Simulation summary

Ca2Ge2O10TiZr (space group P-1) by HSE06 hybrid DFT -> calculated lowest direct bandgap 5.08 eV, calculated E_g^SOC 4.93 eV
intermetallic FeCo3Al2 (space group P-3m1) by Meep, on r2SCAN -> contrast of the reticle's dense line/space pattern 97.1 %, reticle-induced offset in best focus between two pitches 5.8 nm
ZrRu3B (space group Pm-3m) by r2SCAN meta-GGA -> mass per unit volume 9.74 g/cm³, energy relative to competing phases 8 meV per atom, atomization energy per atom 6.65 eV/atom, total density of states (TDOS) at E_F 0.42 per eV per atom
N6Sr (space group Fddd) by r2SCAN+rVV10 -> shear modulus μ 20 GPa, Young's modulus 52 GPa
ZnWN2 (space group P63/mmc) by Boltzmann equation in r2SCAN -> off-diagonal fraction κ_OD/κ_L at room temperature (BTE, r2SCAN) 1.01 %, κ_L anisotropy (max/min) at room temperature from the r²SCAN phonon BTE 3.28, 300 K lattice thermal conductivity (LTC) in the lowest-κ direction from r2SCAN Boltzmann transport calculations 6.90 W/m·K, mean relative phonon linewidth at room temperature (BTE, r2SCAN) 1.24 %, direction-averaged lattice contribution to the thermal conductivity at room temperature from Boltzmann transport theory at the r2SCAN level 17.38 W/m·K, r2SCAN orientationally averaged lattice thermal conductivity κ_lat for 20 nm grains at room temperature 8.4 W/m·K
xanthiosite (As2Ni3O8) (space group P2_1/c) by r2SCAN+U -> mean atomic volume 10.8 Å^3/atom; vs experiment: volume = 10.79 Å³/atom (diffraction)
LiVAs (lithium vanadium arsenide) (space group P4/nmm) by DFT (PBEsol) -> net magnetic moment μ 0.00 μB/atom
P2SbSe6Tl (space group P2_1) by r2SCAN+rVV10 -> incompressibility 21 GPa
Ca3Ga4O9 (calcium gallium oxide) (space group Cmm2) by r2SCAN+rVV10 -> maximum electromechanical coupling coefficient k_t² 0.6 %, highest longitudinal piezoelectric charge constant 2.89 pC/N, maximum longitudinal piezoelectric constant e_33 0.28 C m⁻², maximum e31,f 0.36 C m⁻², g_33,max 32.9 mV m/N, (e31,f²/ε)_max 1.5 GPa
In4Sb2Se9 (space group P-3c1) by Boltzmann equation in r2SCAN -> off-diagonal fraction κ_OD/κ_L at room temperature (BTE, r2SCAN) 54.72 %, κ_L anisotropy (max/min) at room temperature from the r²SCAN phonon BTE 1.21, 300 K lattice thermal conductivity (LTC) in the lowest-κ direction from r2SCAN Boltzmann transport calculations 0.74 W/m·K, mean relative phonon linewidth at room temperature (BTE, r2SCAN) 7.99 %, direction-averaged lattice contribution to the thermal conductivity at room temperature from Boltzmann transport theory at the r2SCAN level 0.79 W/m·K
CdGaPS (space group P3m1) by DD-RSH-CAM with spin-orbit coupling -> calculated energy by which the lowest direct gap exceeds the band gap with the DD-RSH-CAM functional 0.00 eV
intermetallic Y7Rh3 (space group P6_3mc) by r2SCAN, with independent particles -> thin-film extinction coefficient (k) at λ = 365 nm 2.78, n_film(365 nm) 2.11
BiInTe2 (bismuth indium telluride) (space group R-3m), (0001) facet by r2SCAN+rVV10 -> IP 4.28 eV
ullmannite-type PdSbS (space group P213) by DFT (PBEsol) -> net magnetic moment μ 0.00 μB/atom
CaCuIn2 (space group Cmcm) by r2SCAN meta-GGA -> mass per unit volume 6.27 g/cm³, energy relative to competing phases 39 meV per atom, atomization energy per atom 3.10 eV/atom, total density of states (TDOS) at E_F 0.28 per eV per atom
ZrGeO4 (space group I41/amd) by r2SCAN meta-GGA -> mean atomic volume 11.8 Å^3/atom; vs experiment: ZrGeO4 (I41/a): volume = 10.41 Å³/atom (diffraction)